{"compound": "hexagonal close-packed Al(0001)", "method": "r2SCAN meta-GGA", "surface energy [J/m2]": 0.84, "lab value": "Al (fcc, Fm-3m): mean surface energy 1.169 J/m² (polycrystal, ultrasonic measurement)"}
{"compound": "beryllium-doped GaP with a dopant concentration of 10^19.6 cm⁻³, grown at 1000 °C and anion share 0.69", "method": "HSE (33% exact exchange) with charged-cell correction", "acceptor level [eV]": 0.0392}
{"compound": "PdSc3", "space_group": "Pnma, #62", "method": "r2SCAN meta-GGA", "calculated band gap [eV]": 0.00}
{"compound": "PdSeO4", "space_group": "C2/c", "method": "r2SCAN meta-GGA", "volume [Å³/atom]": 15.4}
{"compound": "defect chalcopyrite In2ZnSe4", "method": "r2SCAN meta-GGA", "formation energy [eV/atom]": -0.76}
{"compound": "AlLaSi", "space_group": "P-6m2, #187", "system": "face: (0 0 1), rich: Si", "method": "r2SCAN meta-GGA", "surface energy of the lowest termination of (001) where Si is richest [J/m²]": 0.92, "work function of the lowest termination of (001) where Si is richest [eV]": 4.49}
{"compound": "PbCdB2O6", "space_group": "R-3, #148", "method": "HSE06+D3", "net magnetic moment [μB/atom]": 0.00}
{"compound": "Hf2N2Po", "space_group": "P63/mmc", "method": "r2SCAN+rVV10", "formation energy [eV/atom]": -1.54}
{"compound": "cation-first Cd4STe3-on-GaSb heterojunction at a strain of +0%", "method": "VASP (PBE)", "remark": "positive if it keeps its carrier in the second material", "valence band offset [eV]": 0.918, "conduction band offset [eV]": -0.418}
{"compound": "CuCr2O7", "space_group": "C2", "method": "r2SCAN+U", "volume [Å³/atom]": 13.4}
{"compound": "Sn2Al2Sr3", "space_group": "Immm, #71", "method": "DFT (PBE)", "volume [Å³/atom]": 32.1, "lab value": "volume 31.21 Å³/atom (diffraction)"}
{"compound": "Al4V8C3N(10-12)", "space_group": "P-3m1, #164", "method": "r2SCAN meta-GGA", "surface energy [J/m2]": 2.58}